Computed values

formula, symmetry, case, functional, remark, result, measured
PbBi6Te10, R-3m, -2.25% (0001) biaxial strain, PBE+D3(BJ), -, cell volume per atom 32.8 Å^3/atom, unstrained PbBi6Te10 (R-3m): volume 33.75 Å³/atom (diffraction)
HfZrTiN3, P3m1, -1.2% (0001) biaxial strain, r2SCAN meta-GGA, -, cell volume per atom 10.9 Å^3/atom, -
β-quartz GeO2, P6222, -, HSE06@PBE, -, "theoretical direct gap Eg,dir 4.894 eV", "GeO2 (rutile, P42/mnm): band gap 4.68 eV (10 K, optical absorption)"
hcp Mg, -, -, PBE+D3, -, cell volume per atom 22.7 Å^3/atom, volume 23.79 Å³/atom (diffraction)
ordered CdS0.5Se0.5, P4/mmm, 2 GPa, DFT-LDA, -, cell volume per atom 20.1 Å^3/atom, -
Sc2InGa3N6, Amm2, -, DFT (PBE), -, "theoretical direct gap Eg,dir 0.806 eV", -
HfSi2O6, C222, -, r2SCAN meta-GGA, -, theoretical bandgap 5.50 eV, -
ordered Cd0.25Zn0.75S, P-43m, in the CdZn3Se4 lattice, PET-MAD-S 1.6 (machine-learned potential), -, G_Hill 27.15 GPa; aggregate Young's modulus Y (VRH) 65.07 GPa; C11 61.71 GPa; C12 23.04 GPa; C44 34.09 GPa, -
Al8O8TeSe3, C2/m, -, DFT (PBEsol), -, theoretical bandgap 0.00 eV, -
B2NP, P3m1, +1% (11-20) biaxial strain, DFT-LDA, -, theoretical bandgap 0.29 eV, -
NiTi, P4/mmm, -, MEAM (force field), -, ΔE relative to the CsCl-type structure 0.18 meV atom⁻¹, -
Mg6CdZnO8, P4/mmm, +2% uniaxial strain parallel to [001], DFT (PBE), -, hole effective mass mh* harmonically averaged over directions 0.631 m_0, -
GeS, -, "sheet, -1.5% biaxial strain in its plane", HSE06@PBE, -, valence band maximum below the vacuum level 5.25 eV, -
PtAgCuAl, Pmmm, -1% (001) biaxial strain, DFT (PBEsol), -, average DOS within approximately ±0.2 eV of the Fermi level 0.364 states/eV per atom; Fermi velocity averaged over the Fermi surface 7.125 10⁵ m/s; E(ε) − E(0) 2.434 meV atom⁻¹, -
In3GaAs4, P-43m, on the lattice of In3GaSb4, DFT-LDA, doubtful, frequency of the lowest Γ-point optical mode (negative values denote imaginary frequencies) 60.13 cm^-1, -
cubic SrTiO3, -, -, DFT (PBE), -, frequency of the lowest Γ-point optical mode (negative values denote imaginary frequencies) -134.8 cm^-1; average ε∞ 6.355, electronic permittivity 6.2 (square of refractive index)
SrCuSb, P63/mmc, -1% uniaxial strain along [0001], PET-MAD-S 1.6 (machine-learned potential), -, cell volume per atom 25.9 Å^3/atom, -
ordered Na2S0.5Se0.5, P4/mmm, +2% (001) biaxial strain, r²SCAN+D3(BJ), -, "hole effective mass mh* harmonically averaged over directions 0.969 m_0; E(ε) − E(0) 3.184 meV atom⁻¹; average in-plane normal stress (+ tensile, − compressive) 1.167 GPa", -
CoNiGeSi, P21, -2% (001) biaxial strain, DFT (PBEsol), -, first-shell Co bond distance (max.) 2.909 Å; strain along the (001) plane normal 2.431 %, -
NbVC, P3m1, -, DFT (PBEsol), -, unit cell dimension a 2.999 Å; lattice constant c 4.718 Å; mass density 7.043 g/cm³; mean nearest-neighbour distance 2.076 Å; shortest C–X distance (X in the first shell) 2.031 Å; first-shell C bond distance (max.) 2.167 Å, -
SnReSe4, P2/m, at 1 GPa, r²SCAN+rVV10, -, net spin moment 0.11 Bohr magnetons per atom, -
cubic CsCdCl3, Pm-3m, -, r2SCAN meta-GGA, -, cell volume per atom 29.2 Å^3/atom, volume 28.12 Å³/atom (diffraction)
Sr2ZrFeO6, Fm-3m, -, DFT (PBE), -, average DOS within approximately ±0.2 eV of the Fermi level 0.370 states/eV per atom; spin polarisation in the vicinity of the Fermi level -99.99 %; maximum local spin moment 1.682 μB, -
A7 Sb, -, -2.4% (0001) biaxial strain, PBE+D3, "doubtful: the k-mesh, or the interpolation on it, may be too coarse", average DOS within approximately ±0.2 eV of the Fermi level 0.150 states/eV per atom, -
ordered Sn0.5Si0.5O2, P63, 12 GPa, DFT (PBE), -, hole effective mass mh* harmonically averaged over directions 1.792 m_0, -
Gd2MnAlO6, R-3, at 16 GPa, DFT (PBE), -, net spin moment 1.79 Bohr magnetons per atom, -
Fe2PtNi, Pmmm, -, EAM (force field), without LO-TO splitting, top zone-centre optical mode 280 cm^-1, -
Li2InGaO4, C2/m, -, HSEsol, -, "theoretical direct gap Eg,dir 4.675 eV", -
In3As2P, P3m1, -, DFT (PBEsol), doubtful, "C44 23.63 GPa; Poisson's ratio νH in the Hill approximation 0.312; hardness (Vickers, empirical estimate) 3.822 GPa; longitudinal sound velocity vl (polycrystalline) 4.172 km s⁻¹; vt (polycrystal) 2.180 km s⁻¹; elastic-constant Debye temperature TD 241.1 K", -
Ga4PAs2Sb, P1, ordered P1 structure with 80% unlike-atom pairs, DFT (PBEsol), -, energy per atom referenced to the Cm atomic arrangement -3.420 meV atom⁻¹, -
SnO, Cmce, -, HSE06@PBE, -, theoretical bandgap 2.08 eV, "SnO (P4/nmm): band gap 0.7 eV (indirect, approximate)"
Cr2NF2Cl, Pmmm, -, DFT (PBEsol), -, cell volume per atom 12.1 Å^3/atom, -